compound, symmetry, case, theory, remark, result, observed
Mg2Al2MnS6, "C2/m, monoclinic", -, r²SCAN, -, formation energy -1.34 eV/atom, -
RbZn4As3, P4/mmm, +1% biaxial strain in the (001) plane, MACE-MPA-0 (machine-learned potential), -, volume 23.7 Å³/atom, "unstrained RbZn4As3 (P4/mmm): volume 22.52 Å³/atom (200 K, diffraction)"
BaCu2O3, "Cmmm, orthorhombic", +0.5% isotropic strain within the (001) plane, GGA-PBEsol, -, volume 14.9 Å³/atom, -
Ca3SiO, "Pnma, orthorhombic", -1.5% strain applied along the [100] axis, r²SCAN, -, volume 20.7 Å³/atom, unstrained Ca3SiO (Pnma): volume 20.98 Å³/atom (diffraction)
KInS2, "Pna21, orthorhombic", -, PET-OMat-S (machine-learned potential), -, lowest optical phonon at the zone centre (negative if imaginary) 42.68 cm⁻¹, -
SiTe2, "Pa-3, cubic", -, r2SCAN+rVV10, -, density of states within about 0.4 eV of the Fermi level 0.534 states/eV per atom, -
SrSi2-type BaSi2, -, +2.4% isotropic strain within the (001) plane, evGW@r2SCAN, doubtful, calculated smallest direct gap 0.301 eV, "BaSi2 (Pnma): smallest direct gap 1.39 eV (film, 500 nm, 295 K, direct absorption edge from photocurrent spectrum)"
Y5Ti3N8, "R-3m, rhombohedral", "C2/m site ordering, fraction of unlike pairs = 50%", SevenNet-0 (machine-learned potential), -, formation energy -1.59 eV/atom, -
Ga3Se2, R-3m, -, SevenNet-0 (machine-learned potential), doubtful: it relaxed to a cell whose proportions differ from the given one's by over 8%; without LO-TO splitting, highest zone-center phonon frequency 176 cm-1, -
Co2Cu5Ni5, "C2/m, monoclinic", +0.75% isotropic strain within the (001) plane, GGA-PBEsol, -, volume 10.8 Å³/atom, -
Zr6Ge2N, "P-31m, trigonal", +1% isotropic strain within the (11-20) plane, HSE06, -, volume 20.5 Å³/atom, -
MnCo3, "P63/mmc, hexagonal", -, r²SCAN, -, volume 11.6 Å³/atom, -